r2SCAN predicts that a neutral Na-on-Si antisite in NaLiSiH6 (P312) (72-atom cell) (remark: doubtful: the moment doesn't fit the electron count, so bands are partly filled on this k-mesh) has a net spin magnetization integrated over the cell of 0.556 Bohr magnetons and a maximum site-projected spin moment of 0.050 Bohr magnetons.

LDA gives trinickel aluminide (100) (Pmmn) (8.1 Å thick layer) a DOS near EF (about ±0.2 eV) of 1.348 states/eV per atom.

r2SCAN gives the V_Br⁰ defect (4-fold site) in a sheet of Y₂OBr₂ (20-atom supercell) (remark: doubtful) a workfunction of 3.79 eV.

HISS predicts that a two-dimensional structure of GeAs₂Te₄ (R-3m) (1-layer) has a calculated Eg^dir of 0.936 eV and a mh* (harmonic average over directions) of 0.143 mₑ.

r2SCAN+SOC predicts that the V_Sn⁰ defect (site 3 of 6) in ordered Sn₀.₆Ge₀.₃Si₀.₁ (Cm) (30-atom supercell) has a DOS near EF (about ±0.4 eV) of 0.241 states/eV per atom.

HSE06 predicts that S substituting for O in Ba2YSnO6 (Fm-3m) (1 in 18) has a DOS near EF (about ±0.4 eV) of 0.095 states/eV per atom.

PBEsol gives LaCoN₃ (010) (C2/m) (6.0 Å thick layer) a workfunction of 2.55 eV.

HSE12s predicts that Pt₂AuZn₆ (001) (C2/m) (15.7 Å thick layer) (remark: doubtful) has a workfunction of 3.83 eV.

PBEsol gives the Zr_Ta defect in Ta₃Al (Pm-3n) (substituted fraction x = 1/24) a DOS near EF (about ±0.4 eV) of 1.176 states/eV per atom.

PBEsol gives the Cl_O defect (next to 4 Mg and 2 Ni) in MgNiO₂ (Pmmm) (substituted fraction x = 1/24) a substitution energy E_sub of 4.05 eV.

r2SCAN gives the Mn_Mo defect (14-fold site) in Nb₄Mo₃Rh (Pmmm) (substituted fraction x = 1/12) a DOS near EF (about ±0.4 eV) of 0.625 states/eV per atom.

HSE06 gives a sheet of CrPS4 (C2/m) (2 layers) a total magnetic moment per atom of 0.50 Bohr magnetons per atom.

r2SCAN predicts that the (110) surface of Cd3HgO4 (Pmn21) (9.6 Å film) has a surface energy σ of 0.79 J/m^2.

PBEsol gives EuHg (110) (Pm-3m) (8.1 Å thick layer) (remark: doubtful) a DOS near EF (about ±0.2 eV) of 1.510 states/eV per atom.

vdW-DF2 predicts that the V_N⁰ defect in In₅N₂PAs₂ (Imm2) (30-atom supercell) has a DOS near EF (about ±0.4 eV) of 0.167 states/eV per atom.

HSE06 predicts that Ta substituting for Ni in Ni2In3 (P-3m1) (1 in 12) (remark: doubtful) has a substitution energy E_sub of 2.50 eV.

GAM gives Ca₄IrZn (001) (C2/c) (8.2 Å thick layer) a workfunction of 2.85 eV.

GAM predicts that the N_O defect (4-fold site) in pyroxene NaMnGe₂O₆ (4.17% N doping) has a calculated energy gap between occupied and unoccupied states of 0.166 eV.

HSE12s+SOC predicts that ScAsTe (100) (P4/nmm) (5.8 Å thick layer) has a calculated E_gap of 0.00 eV.

r2SCAN+rVV10 gives a two-dimensional structure of ScGe₂Sb₃Te₈ (Cm) (1-layer) (remark: doubtful) a conduction band minimum below the vacuum level of 4.57 eV.

HSE06 predicts that the (10-10) surface of CaNi2 (P63/mmc) (13.0 Å film) has a calculated E_gap of 0.00 eV. Experimentally, bulk CaNi2 (Fd-3m) has a band gap of 0 eV (a metal, no gap).

r2SCAN gives Al substituting for Zn in ZnReF6 (R-3) (1 in 4) (remark: doubtful) a substitution energy E_sub of -2.25 eV.

r2SCAN+SOC predicts that Ba₄Sr₃Ca₂ (C2/m) has a formation energy of 0.02 eV per atom.

GLLB-SC gives Cd₅HgS₃Se₃ (Cm) an electron band mass of 0.11 mₑ.

r2SCAN gives Ti₃WCo₂ (110) (P4/mmm) (8.6 Å thick layer) a surface energy σ of 2.37 J/m^2.

HSE06 predicts that the Zn_Ge defect in chalcopyrite cadmium germanium phosphide (substituted fraction x = 1/8) (remark: doubtful: it includes the strain energy of another functional's geometry) has a substitution energy E_sub of 1.71 eV.

r2SCAN+rVV10 predicts that Cl substituting for Se (site 1 of 2) in Mo2SSe2Te (P3m1) (25% Cl) has a net spin magnetization integrated over the cell of 1 Bohr magnetons and a maximum site-projected spin moment of 0.863 Bohr magnetons.

r2SCAN+D3(BJ)-ATM gives Ga₃N₂P (11-20) (P3m1) (5.1 Å thick layer) a surface energy σ of 1.14 J/m^2.

r2SCAN predicts that LuFe₂Si₂ (100) (I4/mmm) (3.9 Å thick layer) (remark: doubtful) has a surface energy σ of 1.91 J/m^2.

HISS+SOC predicts that the (110) surface of cubic Rb3Bi (Fm-3m) (9.5 Å film) has a workfunction of 2.60 eV.

MACE-MPA-0 (machine-learned potential) gives SnGeSeTe (010) (Cc) (12.6 Å thick layer) a surface energy σ of 0.17 J/m^2.

r2SCAN gives HfZrCS (R3m) a formation energy of -1.56 eV per atom.